First-principles data

Compound; Space group; Case; Theory; Remark; Result; expt.
(11-20)-oriented Föppl-structure LiO surface; -; 7.9 Å film; DFT-PBE; -; electron affinity χ 2.67 eV; -
Mg₂Sn; P-62m, #189; -; DFT (LDA); -; density of states within about 0.2 eV of the Fermi energy 0.441 states/eV per atom; -
(11-20)-oriented BiLaS₃ surface; P3m1, #156; 4.6 Å film; LAK; -; electron affinity χ 3.79 eV; -
(10-11)-oriented ilmenite LiNbO₃ surface; -; 13.0 Å film; HSE06@PBE; -; calculated direct gap Eg,dir 5.582 eV; bulk LiNbO3 (R3c): smallest direct gap = 4.12 eV (optical absorption)
Ge₂PtZr; Pmn2₁, #31; neutral Pt vacancy (V_Pt), 32-atom cell; DFT-PBEsol; -; "average displacement of first-nearest-neighbor atoms away from the defect site -0.116 Å; max. displacement of host atoms 0.221 Å"; -
S₃SeSnZr; P3m1, #156; neutral S on the Se site (S_Se), 24-atom cell, from the pure elements; r2SCAN+rVV10; doubtful: it includes the strain energy of another functional's geometry; ΔEf -0.47 eV; -
(111)-oriented AuCo₃ surface; Pm-3m, #221; 8.4 Å film; DFT-PBEsol; doubtful; "density of states within about 0.2 eV of the Fermi energy 0.933 states/eV per atom; spin polarization near EF -60.04 %"; -
(010)-oriented CN₄Ti₅ surface; Immm, #71; 4.3 Å film; DFT-PBE; -; work function Φ 2.81 eV; -
(001)-oriented Ir surface; -; 15.3 Å film; DFT-PBEsol; -; work function Φ 5.67 eV; work function = 5.67 eV (fcc, single crystal, (001) face)
WMoS4; -; In substituting for Mo in a sheet, under +1% of biaxial strain in its plane, 16.7% In; DFT-PBEsol; -; max. atomic spin moment ms 0.211 Bohr magnetons; -
Si2CGe; R3m; (11-20) surface, 7.1 Å film; PET-OMat-S (machine-learned potential); -; surface formation energy 1.09 J/m2; -
Ni3In2Sb2; C2/m; (001) surface, 15.4 Å film; DFT-r2SCAN; -; work function Φ 4.49 eV; -